Task: estimate the r²SCAN result for chromium tetraphosphide (CrP$_{4}$) [C2/c, monoclinic].
Answer: largest local moment 1.49 μB, magnetisation μ$_{0M}$ 0.00 T and lowest energy among non-FM spin configurations, referenced to FM -5 meV per magnetic atom

Q: What does r²SCAN give for CoNi [Fd$\bar{3}$m, cubic]?
A: The largest local moment is 1.95 μB, the magnetisation μ$_{0M}$ is 1.39 T, the magnitude of the spin polarization at the Fermi level is 74 % and the lowest energy among non-FM spin configurations, referenced to FM is 99 meV per magnetic atom.
As measured, CoNi (alloy, Fm-3m) has a saturation moment per atom of 1.235 μB (magnetic induction). As measured, CoNi (Fm-3m) has an ordered moment of 1.8 μB (for Co, neutron diffraction).